{"formula": "Rb₂Na₉LiO₆", "sg": "Pm, #6", "xc": "r2SCAN meta-GGA", "net spin moment [μB/atom]": 0.00}
{"formula": "KYbO2", "sg": "R-3m", "measured": "saturation moment per atom = 0.3675 μB (powder, 0.54 K, pulsed-field magnetization)", "xc": "r2SCAN meta-GGA", "net spin moment [μB/atom]": 0.25}
{"formula": "WTcCl₇", "sg": "C2/m, #12", "xc": "r2SCAN+U+rVV10", "net spin moment [μB/atom]": 0.00}
{"formula": "diiron trioxide (Fe₂O₃)", "sg": "Cm, #8", "measured": "Fe2O3 (phase not stated): saturation moment per atom = 0.48 μB (saturation moment at 0 K, printed per Fe atom, ferromagnetic form)", "xc": "r2SCAN+U", "remark": "the magnetic order is undecided", "net spin moment [μB/atom]": 0.50}
{"formula": "Mg3OsH6", "sg": "Cmc21", "xc": "r2SCAN meta-GGA", "net spin moment [μB/atom]": 0.00}
{"formula": "Cr₃O₈", "sg": "P-1, #2", "xc": "r2SCAN meta-GGA", "net spin moment [μB/atom]": 0.00}
{"formula": "Y₄C₃", "sg": "I-43d, #220", "xc": "r2SCAN+rVV10", "net spin moment [μB/atom]": 0.00}
{"formula": "K₂NaGaAs₂", "sg": "Ibam, #72", "xc": "HSEsol", "net spin moment [μB/atom]": 0.00}
{"formula": "tetrabromostannane (SnBr₄)", "sg": "P2₁/c, #14", "xc": "r2SCAN+rVV10", "net spin moment [μB/atom]": 0.00}
{"formula": "GdYbLuO4", "sg": "Cmc21", "xc": "r2SCAN meta-GGA", "net spin moment [μB/atom]": 0.00}
{"formula": "Th2SeS3", "sg": "Pmc21", "xc": "r2SCAN meta-GGA", "net spin moment [μB/atom]": 0.00}
{"formula": "Pt₃Br₂Cl₄", "sg": "Immm, #71", "xc": "rev-vdW-DF2", "net spin moment [μB/atom]": 0.00}
{"formula": "C15 EuIr₂", "xc": "r2SCAN meta-GGA", "net spin moment [μB/atom]": 2.06}
{"formula": "HoThAsSe", "sg": "P4/mmm", "xc": "r2SCAN meta-GGA", "remark": "4f moments left out", "net spin moment [μB/atom]": 0.00}
{"formula": "silicon(IV) oxide (SiO₂)", "sg": "I4/m, #87", "xc": "r2SCAN meta-GGA", "net spin moment [μB/atom]": 0.00}
{"formula": "In₂HfWO₈", "sg": "P1, #1", "xc": "r2SCANh", "net spin moment [μB/atom]": 0.00}